Compound & Space group & System & Method & Remark & Result & measured \\
\hline
TiSiC$_{2}$ & P$\bar{4}$m2, tetragonal & +2% uniaxial deformation along [001] & DFT-r2SCAN & - & lowest optical phonon frequency at Γ (imaginary shown as negative) 142.9 1/cm & - \\
ZnBa$_{2}$O$_{2}$ClBr & I4mm, tetragonal & - & GAM & without LO-TO splitting & maximum zone-center phonon frequency (no LO-TO splitting) 365 1/cm & - \\
Mo & - & +1.6% (111) biaxial strain & PET-OMAD-S (machine-learned potential) & - & cell volume per atom 15.6 A^3/atom & unstrained Mo (Im-3m): volume 15.58 Å³/atom (diffraction) \\
barium strontium oxide (Ba$_{4}$SrO$_{5}$) & I4/m, tetragonal & +2.25% [110]/[001] shear strain & DFT-PBEsol & - & strain-induced change in total energy 1.150 meV atom⁻¹; shear stress 0.824 GPa & - \\
Ba-Sr-In compound Ba$_{2}$SrIn & P4/mmm, tetragonal & - & DFT (LDA) & - & electronic density of states near the Fermi level (within about 0.2 eV) 1.020 states/eV per atom; avg. Fermi velocity v$_{F}$ 2.741 10⁵ m/s & - \\
Ga$_{5}$PAs$_{4}$ & R3m, rhombohedral & - & DFT-HSE06 & - & calculated smallest direct gap 1.506 eV & Ga5PAs4 (alloy, F-43m): band gap 1.62 eV (300 K) \\
ZnAg$_{2}$SiSe$_{4}$ & Pc, monoclinic & - & DFT-r2SCAN & - & cell volume per atom 24.2 A^3/atom & - \\
MoAu3 & P63/mmc & - & PET-OMat-S (machine-learned potential) & - & formation energy per atom 0.36 eV atom⁻¹ & - \\
Ca-Sc-Li-Ga compound CaScLi$_{2}$Ga$_{2}$ & P$\bar{3}$m1, trigonal & (0001)-plane biaxial strain: +4.5%, cell clamped out of plane & PET-OMat-S (machine-learned potential) & - & strain-induced change in total energy 26.66 meV atom⁻¹; half-trace of the in-plane stress tensor (compression negative) 4.106 GPa & - \\
Sn$_{2}$S$_{3}$Se & C2/m, monoclinic & - & optPBE-vdW & - & cell volume per atom 25.6 A^3/atom & - \\
GaCa$_{2}$SbO$_{6}$ & C2/m, monoclinic & - & DFT-PBEsol & - & bulk modulus K 164 GPa & - \\
vanadium carbide (V$_{4}$C) & I4$_{1}$/amd, tetragonal & - & PET-OMat-S (machine-learned potential) & without LO-TO splitting & maximum zone-center phonon frequency (no LO-TO splitting) 669 1/cm & - \\
Pt-Cu-Al compound PtCu$_{2}$Al & F$\bar{4}$3m, cubic & - & PET-OMat-S (machine-learned potential) & - & elastic stiffness coefficient c$_{11}$ 158.4 GPa; elastic stiffness coefficient c$_{12}$ 163.1 GPa; elastic stiffness coefficient c$_{44}$ 82.17 GPa & - \\
copper silver tin selenide (CuAg$_{2}$SnSe$_{4}$) & I$\bar{4}$, tetragonal & - & DFT-PBEsol & - & electronic density of states near the Fermi level (within about 0.2 eV) 0.558 states/eV per atom & - \\
CsBH4 & F-43m & - & SCAN0 & - & calculated smallest direct gap 7.831 eV & - \\
InBPSb & R3m, rhombohedral & - & SG4 & - & formation energy per atom 0.26 eV atom⁻¹ & - \\
BiLuO$_{2}$I$_{2}$ & P4mm, tetragonal & - & r2SCAN+D3(BJ) & - & calculated E$_{g}$ 2.36 eV & - \\
Pb$_{2}$P$_{2}$Te$_{5}$ & P$\bar{3}$m1, trigonal & - & rVV10 & - & cell volume per atom 30.6 A^3/atom & - \\
cadmium lead selenide (CdPbSe$_{2}$) & Pmc2$_{1}$, orthorhombic & - & PET-OMAD-S (machine-learned potential) & - & formation energy per atom -0.44 eV atom⁻¹ & - \\
strontium rhodium silicide (SrRhSi$_{3}$) & I4mm, tetragonal & - & rev-vdW-DF2 & - & calculated E$_{g}$ 0.00 eV & - \\
InCuZnMgS$_{4}$ & I$\bar{4}$, tetragonal & +6.75% [001]/[110] shear strain & DFT-PBEsol & without LO-TO splitting & maximum zone-center phonon frequency (no LO-TO splitting) 352 1/cm & - \\
copper gallium chloride (CuGaCl$_{4}$) & I$\bar{4}$, tetragonal & +2% (001) biaxial strain & DFT-PBEsol & - & cell volume per atom 25.8 A^3/atom & unstrained CuGaCl4 (P-42c): volume 24.90 Å³/atom (288 K, diffraction) \\
Hg2Zn3S2Te3 & R3m & - & PET-OMat-S (machine-learned potential) & - & bulk modulus K 44 GPa & - \\
wolframite-type TaGaO$_{4}$ & - & +1% [100] uniaxial strain, lateral dimensions fixed & DD-RSH-CAM & - & calculated smallest direct gap 6.578 eV & - \\
2H-WSe$_{2}$ & P6$_{3}$/mmc, hexagonal & -0.5% uniaxial deformation along [11$\bar{2}$0] & r2SCAN+D3(BJ) & - & cell volume per atom 20.5 A^3/atom & unstrained WSe2 (P63/mmc): volume 20.15 Å³/atom (diffraction) \\
barium ruthenium iridium arsenide (BaRuIrAs$_{2}$) & I$\bar{4}$m2, tetragonal & - & HISS & - & cell volume per atom 21.2 A^3/atom & - \\
rutile SnO2 & P42/mnm & +3% shear strain between [001] and [110] & AM05 & - & strain-induced change in total energy 3.126 meV atom⁻¹; shear stress 2.723 GPa & - \\
SnHf$_{2}$GeO$_{8}$ & Cmm2, orthorhombic & - & DFT-PBEsol & - & polycrystalline shear wave velocity 3.587 km/s; Debye temperature from elastic constants 525.8 K & - \\
Sr4Zn & Pm-3m & on the lattice of Sr4Ag & DFT (LDA) & without LO-TO splitting & maximum zone-center phonon frequency (no LO-TO splitting) 166 1/cm & - \\
antiperovskite Mg$_{3}$NSb & - & P = 4 GPa & DFT-HSE06 & - & calculated E$_{g}$ 1.50 eV & Mg3NSb (Pm-3m): smallest direct gap 1.3 eV (film, 295 K, optical absorption onset) \\
In$_{3}$PAs$_{2}$ & P3m1, trigonal & - & DFT-PBEsol & - & lowest optical phonon frequency at Γ (imaginary shown as negative) 38.77 1/cm & - \\
B$_{3}$As$_{2}$Sb & P3m1, trigonal & -2.25% (10$\bar{1}$0) biaxial strain & DFT-PBEsol & - & lowest optical phonon frequency at Γ (imaginary shown as negative) 95.52 1/cm; average lattice thermal conductivity at 300 K 331.8 W/mK; 300 K lattice thermal conductivity (LTC) transverse to the c axis 403.6 W/mK; c-axis lattice thermal conductivity at 300 K 188.1 W/mK; average lattice thermal conductivity of the isotopically pure crystal at 300 K 385.7 W/mK & - \\